DFT results

Task: estimate the PBE result for CuPt-ordered GaP₀.₅As₀.₅ (uniaxial [0001] strain of -1.5%).
Answer: calculated band gap 0.79 eV
When unstrained GaP0.5As0.5 (alloy, F-43m) is measured, the band gap is 2.05 eV.

Task: estimate the HSE03 result for a 2D form of BiSbSe₂Te.
Answer: calculated smallest direct gap 1.508 eV

Task: estimate the PBE+D3(BJ) result for BCT-ZnO.
Answer: volume 12.7 Å³/atom
Measurements on ZnO (P63mc) find a volume of 11.80 Å³/atom (diffraction).

Task: estimate the PBE+D3(BJ) result for HfSSe in P3m1 (-3.6% (0001) biaxial strain).
Answer: energy relative to the unstrained cell 32.55 meV/atom and mean in-plane stress, positive in tension -6.213 GPa

Task: estimate the PBE result for Zn₂Ba in Imma.
Answer: density of states within about 0.2 eV of the Fermi level 0.672 states/eV per atom

Task: estimate the PBE+D3(BJ)-ATM result for SnZrO3 in R3m (+0.5% biaxial strain in the (0001) plane).
Answer: calculated smallest direct gap 2.763 eV

Task: estimate the PBE result for AlInSc₂N₄ in Cmmm.
Answer: hole mass (harmonic mean over directions) 0.291 m_e, shear modulus (Hill average) 133.2 GPa, Young's modulus (Hill average) 325.1 GPa, Poisson's ratio (Hill average) 0.220 and longitudinal speed of sound in a polycrystal 8.336 km/s

Q: What does PBE give for In₂CuAg₅ in Pmm2?
A: The density is 9.465 g/cm³, the mean distance to the nearest neighbour is 2.906 Å, the lattice constant a is 4.781 Å, the lattice constant b is 5.901 Å, the lattice constant c is 5.177 Å and the mean distance from the In site to its 12 nearest neighbours is 2.962 Å.